Simulation summary

## TlLiSe2 in I-42d
HSE06 results
calculated smallest direct gap: 1.691 eV

## antifluorite Mg2Ge in Fm-3m, (110) surface, 11.2 Å film
HISS results
calculated smallest direct gap: 0.841 eV
experiment: bulk Mg2Ge (Fm-3m): smallest direct gap 1.64 eV

## LaCuO3 in P21/c
HSE06 results
calculated smallest direct gap: 2.779 eV

## Al2O3 in P21/c, (010) surface, 18.0 Å film
PBEsol results
calculated smallest direct gap: 3.107 eV
experiment: bulk Al2O3 (hR10, R-3c): band gap 8.7 eV (ceramic, >99% purity)

## BaAg2GeS4 in I222, (001) surface, 8.0 Å film
HSE06 results
calculated smallest direct gap: 2.810 eV

## Zn3Mg2S4Se in Cm
PBEsol results
calculated smallest direct gap: 2.091 eV

## TlBeBr3 in C2/m
HSE06 results
calculated smallest direct gap: 4.848 eV
hole mass (harmonic mean over directions): 1.452 m_e

## GaAs(100) surface in P4_2/mnm, slab thickness = 10.4 Å
r²SCAN results
calculated smallest direct gap: 1.337 eV
experiment: bulk GaAs (zincblende, F-43m): band gap 1.42 eV (298 K)

## ZnMg2S2Se in Cmc2_1
LDA results
calculated smallest direct gap: 2.674 eV

## Bi2SSe2(001) surface in Pnma, slab thickness = 17.3 Å
r²SCAN results
calculated smallest direct gap: 1.445 eV

## CdAg2P2S6 in C2/c, 2D sheet, 2 ML
HSE03 results
calculated smallest direct gap: 2.843 eV
experiment: bulk CdAg2P2S6 (C2/c): band gap 2.49 eV (298 K, diffuse reflectance)

## GaBr2, (001) thin film, approximately 10 Å thick
HSEsol results
calculated smallest direct gap: 3.969 eV

## ZnHgBeTe3(010) surface in Imm2, slab thickness = 4.3 Å
LDA results
calculated smallest direct gap: 1.708 eV

## RhNaK2F6(110) surface in Fm-3m, slab thickness = 8.9 Å
HISS results
calculated smallest direct gap: 5.393 eV

## CuBSe2(010) surface in Pna2_1, slab thickness = 3.7 Å
N12-SX results
calculated smallest direct gap: 2.093 eV

## Ba2GeO2Te2 in P2_1/m
r²SCAN results
calculated smallest direct gap: 1.058 eV

## Cd3Mg2S4Te in R3m
HISS results
calculated smallest direct gap: 1.581 eV
hole mass (harmonic mean over directions): 0.469 m_e

## Sc2Se3 in P2_1/m
revTPSS results
calculated smallest direct gap: 1.173 eV
experiment: Sc2Se3 (Fddd): band gap 2.13 eV

## La2UO6(11-20) surface in P-3m1, slab thickness = 3.9 Å
r²SCAN results
calculated smallest direct gap: 2.339 eV

## ScSb5Se3Te6 in Cm, sheet, 1 layer
HSE06+D3 results
calculated smallest direct gap: 1.454 eV

## SrLi2Se2(11-20) surface in P-3m1, slab thickness = 6.4 Å
SG4 results
calculated smallest direct gap: 2.539 eV

## ZnLiRbO2(110) surface in C2/m, slab thickness = 12.7 Å
HSE03 results
calculated smallest direct gap: 2.692 eV

## MnAgO4(010) surface in P2_1/c, slab thickness = 8.3 Å
r²SCAN+rVV10 results
calculated smallest direct gap: 0.995 eV

## Bi2AlGa(11-20) surface in R3m, slab thickness = 6.7 Å
HISS results
remark: doubtful
calculated smallest direct gap: 0.732 eV

## CaGeO3(11-20) surface in R-3, slab thickness = 10.3 Å
vdW-DF3-opt2 results
calculated smallest direct gap: 3.051 eV

## Mg2C3(100) surface in C2/m, slab thickness = 4.7 Å
HSE06 results
calculated smallest direct gap: 2.546 eV

## ScAlO3 perovskite in Pnma
HISS results
calculated smallest direct gap: 7.743 eV

## SnPb2MgSe4(010) surface in C2/m, slab thickness = 4.2 Å
HSE12 results
calculated smallest direct gap: 2.765 eV

## CaO3, (010) film, about 9 Å thick
PBEsol results
calculated smallest direct gap: 2.496 eV

## H2HgNCl in Pmma
sX-LDA results
calculated smallest direct gap: 3.490 eV

## GaIn4As5 in I-4
HSE06 results
calculated smallest direct gap: 0.513 eV
hole mass (harmonic mean over directions): 0.074 m_e
experiment: In0.8Ga0.2As (alloy, zinc blende, F-43m): band gap 0.51 eV (film, 300 K, photoluminescence)

## NbK3O2S2(110) surface in Fmm2, slab thickness = 13.7 Å
HISS results
calculated smallest direct gap: 4.310 eV